Crystal	Symmetry	Case	Method	Remark	Result	measured
monoclinic ScCu2InO4	C2/m, monoclinic	+3% biaxial strain parallel to (010)	MACE-MPA-0 (machine-learned potential)	-	strain-induced change in total energy 18.13 meV/atom; direction-averaged in-plane stress σip (positive for tension) 6.909 GPa	-
monoclinic NbSnSe2Te2	P2/m, monoclinic	-	rev-vdW-DF2	-	mean bond length between the Sn site and its 6 nearest neighbours 2.972 angstrom	-
orthorhombic Hf2SnGeO8	Immm, orthorhombic	-2.4% [100] uniaxial strain	GGA-PBEsol	-	theoretical minimum vertical band gap 2.088 eV	-
TaWN2	P4/mmm	on the lattice of TaNbN2	DFT-LDA	doubtful	average Fermi velocity 6.301 10⁵ m/s	-
wurtzite CdTe	P63mc	started as wurtzite	MACE-MPA-0 (machine-learned potential)	-	GH 11.72 GPa; aggregate Young's modulus Y (VRH) 31.44 GPa; single-crystal elastic constant C11 49.78 GPa; single-crystal elastic constant C12 28.60 GPa; single-crystal elastic constant C13 20.29 GPa; single-crystal elastic constant C33 60.01 GPa	CdTe (F-43m): shear modulus = 14.2 GPa, Young's modulus = 36.5 GPa (polycrystal, 298 K, hot-pressed Irtran)
tetragonal lutetium tantalate	P-4m2, tetragonal	external pressure of 5 GPa	GGA-PBE	-	lowest zone-center optical phonon frequency (negative if imaginary) -152.7 cm-1; orientationally averaged electronic relative permittivity εr,∞ 5.888; n∞ (orientational average) 2.427; birefringence Δn (ne − no) -0.267	LuTaO4 (M'-type fergusonite, P2/a, P2/c) at ambient pressure: electronic permittivity = 4.18 (ceramic, 300 K, infrared reflectivity fit)
trigonal Ca3SnI8	P3m1, trigonal	-	rev-vdW-DF2	-	effective mass of electrons 0.41 m_0	-
epsilon-iron	-	-	GGA-PBEsol	-	electronic density of states near the Fermi level (within about 0.2 eV) 1.182 states/eV per atom; average Fermi velocity 3.789 10⁵ m/s; GH 207.4 GPa; aggregate Young's modulus Y (VRH) 513.0 GPa; single-crystal elastic constant C11 605.0 GPa; single-crystal elastic constant C12 195.1 GPa	Fe (Im-3m): Young's modulus = 210 GPa (welded); Fe (α, Im-3m): shear modulus = 82 GPa (293 K)